Simulation summary

revPBE predicts that brunogeierite (Fe₂GeO₄) has a spin moment per Fe atom of 3.43 μB. Experiment gives Fe2GeO4 (Fd-3m) an ordered moment of 4.05 μB (for Fe, the largest amplitude of a modulated moment, at 1.8 K, by neutron diffraction, on a powder).